First-principles data

r2SCAN meta-GGA gives hexagonal Sm2Mn3Cu9P7 (space group P-6, no. 174) (remark: 4f moments left out) a d(log moment)/d(log volume) of 0.44 and a B of 117 GPa.
r²SCAN+rVV10 gives monoclinic BiIn2AlSe6 (space group C2/c, no. 15) a bulk elastic modulus of 16 GPa.
r2SCAN meta-GGA predicts that HfTiTaPd (space group P4mm) has a N(EF) including spin-orbit coupling of 0.88 per eV per atom.
r²SCAN+rVV10 gives monoclinic BaLaI4 (space group C2/c, no. 15) (remark: metallic, and in good metals electrons carry most of the heat) a ratio of bulk modulus to shear modulus of 2.03, a longitudinal sound velocity of 2.77 km/s, a vt of 1.51 km/s, a Debye-averaged speed of sound of 1.68 km/s, a T_Debye of 145 K and a κ_min of 0.27 W m-1 K-1.
r2SCAN meta-GGA gives Y6CAs2 (space group P21/c) a d(log moment)/d(log volume) of 0.61 and a B of 62.8 GPa.
r2SCAN meta-GGA gives tetragonal La6Co13In (space group I4/mcm, no. 140) a local magnetic moment on In of -0.06 μ_B.
r2SCAN meta-GGA gives hexagonal LaPt2Al3 (space group P6/mmm, no. 191) a colour parameter L* of 77, a CIELAB a* of 3, a color parameter b* of 3 and a C*ab of 4.
r2SCAN meta-GGA predicts that cubic MgMn4S8 (space group F-43m, no. 216) has a local magnetic moment on Mn of 3.48 μ_B.
r2SCAN meta-GGA gives orthorhombic La2YRu (space group Cmcm, no. 63) an occupation n_4d per Ru atom of 7.4 and an occupied Ru 4d band center relative to the Fermi level of -2.06 eV.
r2SCAN meta-GGA predicts that tetragonal Mg4PdAg (space group P4/mmm, no. 123) has a plasma frequency of 6.77 eV, a root-mean-square Fermi velocity of 10.8 ×10⁵ m/s, a ρ·λ of 12.0 ×10⁻¹⁶ Ω m², a plasma frequency along the direction where it is lowest of 5.58 eV, a maximum plasma energy ħω_p of 7.29 eV and a ρλ product along the best axis of 10.4 ×10⁻¹⁶ Ω m².
r2SCAN meta-GGA predicts that tetragonal V2CrNi (space group P4/mmm, no. 123) has an average spin moment per V atom including induced moments of 1.57 μ_B and an average spin moment per Cr atom including induced moments of 1.54 μ_B.
r2SCAN meta-GGA gives tetragonal La2MgAg4Al3 (space group P-4m2, no. 115) a plasma frequency of 3.94 eV, a root-mean-square Fermi velocity of 4.45 ×10⁵ m/s, a ρ·λ of 15.8 ×10⁻¹⁶ Ω m², a plasma frequency along the direction where it is lowest of 3.19 eV, a maximum plasma energy ħω_p of 4.27 eV and a ρλ product along the best axis of 13.5 ×10⁻¹⁶ Ω m².
r2SCAN meta-GGA gives BaAg2Ga2 (space group P4/nmm) a cell volume per atom of 23.5 A^3/atom.
r2SCAN meta-GGA gives tetragonal LaCoPdAs2 (space group P4/nmm, no. 129) a maximum ρλ over the transport axes of 36.2 ×10⁻¹⁶ Ω m².
r²SCAN+U gives YCrMoO6 (space group P-31c) an unsigned quadrupole coupling constant (QCC) of O of 1.23 MHz and a highest nuclear quadrupole resonance frequency of oxygen of 0.333 MHz.
Measurements on BaV2O6 (C222) find a bulk modulus of 50 GPa (powder X-ray diffraction in a diamond anvil cell below 4 GPa). r2SCAN meta-GGA predicts that trigonal BaV2O6 (space group P-31m, no. 162) has a G of 30.4 GPa, a Young's modulus of 82.6 GPa, a Poisson's ratio (μ) of 0.36, a density of 4.54 g/cm^3, a B of 85.0 GPa and an A^U of 6.2.